When unstrained BaNb2O6 (P21/c) is measured, the volume is 13.86 Å³/atom (diffraction). BaNb2O6 (barium metaniobate) in C2/m (ε_[001] = -2.4%, uniaxial) was studied in HISS+SOC, where its mean atomic volume equals 15.2 Å3/atom.

Within MACE-MPA-0 (machine-learned potential), ScZnGaGe (scandium zinc gallium germanide) in Pmmm is found to have a mean atomic volume of 17.1 Å3/atom.

ordered Ba0.8Ca0.2Te in I4/mmm (+2.4% biaxial strain parallel to (110)) was studied in PBE0, where its mean atomic volume equals 43.4 Å3/atom.

Within vdW-DF-C09, ordered Ti4FeZn0.5Cd0.5 in I4/mmm is found to have a mean atomic volume of 15.2 Å3/atom.

As measured, unstrained LaNbO4 (C2/c) has a volume of 13.95 Å³/atom (diffraction). LaNbO4 (lanthanum orthoniobate) in I4_1/a (-0.8% biaxial strain parallel to (001)) was studied in hybrid DFT (HSE06), where its mean atomic volume equals 14.0 Å3/atom.

ordered CaSe0.8Te0.2 in I4/m was studied in DFT (r2SCAN), where its mean atomic volume equals 27.4 Å3/atom.

Within r2SCAN-L, ZrRh2Cu in Fm-3m is found to have a mean atomic volume of 15.3 Å3/atom.

Within r2SCAN+SOC, ordered In0.4Al0.6P0.4Sb0.6 in R3m (under 2 GPa) is found to have a mean atomic volume of 26.9 Å3/atom.

Within DFT-PBEsol, half-Heusler lithium zinc arsenide (ε_[110] = +2%, uniaxial) is found to have a mean atomic volume of 17.1 Å3/atom.

Hf3TiRh4As4 in P-43m was studied in DFT (r2SCAN), where its mean atomic volume equals 18.0 Å3/atom.

Measurements on KPO3 (Pnma) find a volume of 17.11 Å³/atom (diffraction). Within DFT (LDA), KPO3 (potassium metaphosphate) in R3m is found to have a mean atomic volume of 14.6 Å3/atom.

In3SbSe2 in I4/mmm (+1.6% uniaxial strain along [110]) was studied in DFT (LDA), where its mean atomic volume equals 25.1 Å3/atom.

Within DFT (r2SCAN), CuScOTe in P4/nmm is found to have a mean atomic volume of 16.9 Å3/atom.

Within DFT (LDA), intermetallic Hf2MnFeRu4 in I4/mmm is found to have a mean atomic volume of 14.2 Å3/atom.

Within AM05, Ti2VGe6 (titanium vanadium germanide) in C222 is found to have a mean atomic volume of 15.0 Å3/atom.

Within DFT (LDA), Ga2SnTe (gallium tin telluride) in I-42d is found to have a mean atomic volume of 28.6 Å3/atom.

Within DFT-PBEsol, ordered Ga0.5Al0.5As0.5Sb0.5 in P3m1 (under 8 GPa) is found to have a mean atomic volume of 23.1 Å3/atom.

Within DFT (r2SCAN), ordered WGe0.25Si1.75 in Pmm2 is found to have a mean atomic volume of 13.6 Å3/atom.

Within DFT (r2SCAN), intermetallic Ir2CuZn in C2/m is found to have a mean atomic volume of 13.5 Å3/atom.

Within PET-OMat-S (machine-learned potential), VTiSiC3 in P3m1 (at 6 GPa) is found to have a mean atomic volume of 11.4 Å3/atom.

Within PET-OMat-S (machine-learned potential), InNdOSe2 in P4/nmm (under 3 GPa) is found to have a mean atomic volume of 21.9 Å3/atom.

Within hybrid DFT (HSE06), intermetallic Cu2Au7 in P-31m is found to have a mean atomic volume of 16.5 Å3/atom.

Within DFT-PBEsol, MgHgZn2Se4 in P-4m2 (-3% biaxial strain in the (001) plane) is found to have a mean atomic volume of 24.2 Å3/atom.

wurtzite Si0.5Ge0.5 (under 3 GPa) was studied in DFT (r2SCAN), where its mean atomic volume equals 20.6 Å3/atom.